Gd$_3$NCl$_6$ (P$\bar{1}$); an estimate of Ce³⁺'s light (PBEsol ΔSCF and a learned potential's force constants, scaled to measurement); estimated E$_{em}$ (Ce³⁺, 5d→4f) 2.97 eV
LuO$_2$H (R$\bar{3}$m); an estimate of Ce³⁺'s light (r2SCAN+U ΔSCF and a learned potential's force constants, scaled to measurement); estimated E$_{em}$ (Ce³⁺, 5d→4f) 2.48 eV
X1-Gd$_2$SiO$_5$; an estimate of Ce³⁺'s light (r2SCAN+U ΔSCF and a learned potential's force constants, scaled to measurement); estimated E$_{em}$ (Ce³⁺, 5d→4f) 3.16 eV
Ba4HfO6 (R-3c); an estimate of Ce³⁺'s light (r2SCAN+U ΔSCF and a learned potential's force constants, scaled to measurement); estimated E$_{em}$ (Ce³⁺, 5d→4f) 1.92 eV
A-type Gd$_2$O$_3$; an estimate of Ce³⁺'s light (PBEsol ΔSCF and a learned potential's force constants, scaled to measurement); estimated E$_{em}$ (Ce³⁺, 5d→4f) 2.94 eV
Ba$_2$Cd$_2$P$_2$O$_{11}$Se (P2$_1$/c); an estimate of Ce³⁺'s light (r2SCAN+U ΔSCF and a learned potential's force constants, scaled to measurement); estimated E$_{em}$ (Ce³⁺, 5d→4f) 3.52 eV
Gd$_4$O$_7$BCl (P2$_1$/c); an estimate of Ce³⁺'s light (r2SCAN+U ΔSCF and a learned potential's force constants, scaled to measurement); estimated E$_{em}$ (Ce³⁺, 5d→4f) 2.78 eV
Sr2ZnSi2O7 (P-421m); an estimate of Ce³⁺'s light (r2SCAN+U ΔSCF and a learned potential's force constants, scaled to measurement); estimated E$_{em}$ (Ce³⁺, 5d→4f) 3.52 eV